DFT results

Compound; Space group; System; Functional; Remark; Energy of formation [eV/atom]; experiment
In6P4SbAs; Cm, monoclinic; -; PBE+D3; doubtful: it includes the strain energy of another functional's geometry; -0.21; -
CuZnAsBr; R3m, rhombohedral; -; DFT (LDA); doubtful: it includes the strain energy of another functional's geometry; -0.21; -
Ni4SiGe3; Pm; -; DFT (r2SCAN); doubtful: it includes the strain energy of another functional's geometry; -0.31; -
Cu3TaSeS3; R3m, rhombohedral; -; DFT (r2SCAN); -; -0.70; -
CuSnO2; P4mm, tetragonal; freestanding sheet, 1-layer slab; MACE-MPA-0 (machine-learned potential); doubtful: it includes the strain energy of another functional's geometry; -0.96; -
hexagonal GeO2; -; -; MACE-MPA-0 (machine-learned potential); -; -1.79; formation enthalpy = -550 kJ/mol (298 K, thermochemical tables)
KNaGa2Te4; I422, tetragonal; -; PET-OMAD-S+D3(BJ) (machine-learned potential); -; -0.61; -
GeSi2O6; C222, orthorhombic; -; DFT-PBEsol; -; -2.46; -
Mg3Sb2P4; P-43m, cubic; -; PET-MAD-S 1.6 (machine-learned potential); -; -0.17; -
Ta3HfNbC5; Cm, monoclinic; -; PW91; doubtful: it includes the strain energy of another functional's geometry; -0.22; -
alpha-SnO; P4/nmm, tetragonal; -; MACE-MPA-0 (machine-learned potential); doubtful: it includes the strain energy of another functional's geometry; -1.39; formation enthalpy = -286 kJ/mol (tetragonal)
CoNiBr4; C2/m, monoclinic; freestanding sheet, 1-layer slab; rev-vdW-DF2; -; -0.48; -
GaAlP2; Cm; -; DFT-PBEsol; -; -0.49; -
Pb2Si2Ge3C; Fmm2; -; vdW-DF-cx; doubtful: it includes the strain energy of another functional's geometry; 0.45; -
Cu2TlSe2; I4/mmm, tetragonal; -; DFT-PBEsol; -; -0.23; formation enthalpy = -118.6 kJ/mol (298 K, EMF of cells with a Cu+ solid electrolyte)
KNa3In2Al2; P-4m2, tetragonal; -; PET-MAD-S 1.6 (machine-learned potential); -; -0.04; -
Sb6SSe2Te6; Cm, monoclinic; freestanding sheet, 1-layer slab; SevenNet-l3i5+D3(BJ) (machine-learned potential); -; -0.10; -
ZrSiC2; P3m1, trigonal; -; DFT-PBEsol; -; -0.04; -
LuNbSe6; Pm, monoclinic; freestanding sheet, 1-layer slab; vdW-DF-C09; doubtful: it includes the strain energy of another functional's geometry; -0.83; -
SnSi4C3Ge2; Cm, monoclinic; -; DFT-PBE; -; 0.24; -
Ag2CuSn; Pmm2, orthorhombic; -; PET-OMat-S (machine-learned potential); -; 0.04; -
NbSeSBr2; Cm, monoclinic; -; rev-vdW-DF2; doubtful: it includes the strain energy of another functional's geometry; -1.00; -
SnHf3O8; C2/m, monoclinic; -; DFT-PBE; -; -2.97; -
RuMnO4; Cmmm, orthorhombic; -; DFT-PBEsol; doubtful; -1.51; -
MgZn4S5; I-4; -; DFT-PBE; doubtful: it includes the strain energy of another functional's geometry; -0.91; -
MoSeTe; Pmn2_1, orthorhombic; freestanding sheet, 1-layer slab; r²SCAN+D3(BJ); -; -0.38; -
W4Se5Te3; P3m1; -; DFT (LDA); doubtful: it includes the strain energy of another functional's geometry; -0.39; -
PdSeS; P2_12_12_1, orthorhombic; -; DFT-PBEsol; -; -0.29; -
TaS2; R-3m, rhombohedral; -; SevenNet-l3i5 (machine-learned potential); doubtful: it includes the strain energy of another functional's geometry; -1.00; TaS2 (P63/mmc): formation enthalpy = -354 kJ/mol, or -1.223 eV/atom (powder, Kubaschewski's thermochemical tables)
PtPdSn8; C222, orthorhombic; -; PET-OMat-S (machine-learned potential); -; -0.26; -
Mg2Zn2SiGeO8; Cm, monoclinic; -; SCAN; doubtful: it includes the strain energy of another functional's geometry; -2.37; -
Hg3BiSbS2Cl8; Cm, monoclinic; -; SevenNet-l3i5+D3(BJ) (machine-learned potential); -; -0.81; -